Calculated properties

compound; symmetry; system; method; remark; result; expt.
BaCd2P2; #164; -; PET-OMAD-S (machine-learned potential); -; "elastic stiffness coefficient c44 30.95 GPa; ν (Hill average) 0.254; longitudinal wave velocity of the polycrystalline aggregate 4.136 km s⁻¹; transverse elastic wave velocity in the polycrystal 2.376 km s⁻¹; Debye temperature from elastic wave velocities 269.6 K"; -
ordered Mg0.75Cd0.25; #221; -; CHGNet 0.3.0 (machine-learned potential); -; atomic volume 22 A^3/atom; -
trigonal Se; P3221; -; vdW-DF-cx; -; calculated E_gap 0.3 eV; band gap = 1.79 eV
BaSe3; #113; +2.25% biaxial strain in the (001) plane, other dimensions held; vdW-DF-cx; -; "energy difference ΔE with respect to the unstrained lattice 8.298 meV atom⁻¹; mean biaxial stress (tension positive) 2.077 GPa"; -
Pt2Co2GeSi3; #6; -; WC; -; atomic volume 14 A^3/atom; -
SnSSe; P3m1; P3m1 order with 10% unlike pairs; HSE06@PBE; -; calculated E_gap 1.2 eV; SnSSe (alloy, P-3m1): band gap = 1.59 eV (nanostructure, diffuse reflectance)
FeCo3PtNi3; P4mm; -; EAM (force field); -; "Voigt–Reuss–Hill shear modulus 60.53 GPa; polycrystalline Young's modulus (Hill) 163.2 GPa; elastic stiffness coefficient c11 228.0 GPa; elastic stiffness coefficient c12 153.1 GPa; elastic stiffness coefficient c13 163.6 GPa; elastic stiffness coefficient c33 198.8 GPa"; -
FeAsS; #14; -1% biaxial strain in the (100) plane; PBEsol; -; "first-shell As bond distance (max.) 2.385 Å; relative change in the (100) interplanar spacing 0.347 %"; -
Ba2TiSnO6; #38; +1.6% uniaxial strain along [100]; optB88-vdW; -; calculated direct band gap 1.996 eV; -
GaSc2Al3N6; #38; -; PBEsol; -; atomic volume 10 A^3/atom; -
InGaAlAs3; #44; -; PBE; -; atomic volume 26 A^3/atom; -
B1 NaI; -; -; GW (G0W0 from LDA); -; calculated E_gap 5.7 eV; band gap = 5.86 eV
HfZr2TiO8; #121; -; PBEsol; -; calculated direct band gap 3.611 eV; -
MnZn2Te3; #8; +0.8% uniaxial strain along [100]; PBE; -; "largest local spin magnetic moment μ_spin 4.155 μB; energy difference ΔE with respect to the unstrained lattice 0.288 meV atom⁻¹; uniaxial stress σ (positive in tension) 0.382 GPa"; -
ordered Al0.5In0.5N; #166; -; rev-vdW-DF2; -; atomic volume 11 A^3/atom; -
ordered Hf0.25Ti0.75N; #12; -2% biaxial strain in the (100) plane; PBE; -; "density of states N(E) averaged over approximately EF ± 0.2 eV 0.409 states/eV per atom; energy difference ΔE with respect to the unstrained lattice 13.27 meV atom⁻¹; mean biaxial stress (tension positive) -10.64 GPa"; -
ordered Hf0.5Zr0.5O2; #7; -; rSCAN; doubtful: it includes the strain energy of another functional's geometry; heat of formation -3.9 eV/atom; -
Pd3Cu3Sn2; #166; on the lattice of Ni3Cu3Sn2; r2SCAN; -; density of states N(E) averaged over approximately EF ± 0.2 eV 0.266 states/eV per atom; -
InGaPSb; R3m; at 3 GPa; PBEsol; -; "Voigt–Reuss–Hill shear modulus 31.91 GPa; polycrystalline Young's modulus (Hill) 83.44 GPa; elastic stiffness coefficient c11 123.2 GPa; elastic stiffness coefficient c12 50.76 GPa; elastic stiffness coefficient c13 42.45 GPa"; -
YGe2NbO8; #82; -; SevenNet-l3i5 (machine-learned potential); -; lowest Γ-point phonon frequency excluding acoustic modes (imaginary reported as negative) 134.1 cm-1; -
HgZnSTe; #160; -; PET-OMat-S (machine-learned potential); -; heat of formation -0.3 eV/atom; -
tetragonal Nb5Ge3; -; +2% biaxial strain in the (001) plane; r2SCAN; -; "density of states N(E) averaged over approximately EF ± 0.4 eV 0.418 states/eV per atom; energy difference ΔE with respect to the unstrained lattice 14.69 meV atom⁻¹; mean biaxial stress (tension positive) 6.915 GPa"; -
Al4HfZrC5; #160; -; vdW-DF-C09; doubtful: it includes the strain energy of another functional's geometry; heat of formation -0.5 eV/atom; -
zinc-blende BeSe; #216; -; PET-OMat-S (machine-learned potential); -; bulk modulus K 74 GPa; bulk modulus = 92.2 GPa (zinc blende (B3), powder, 300 K)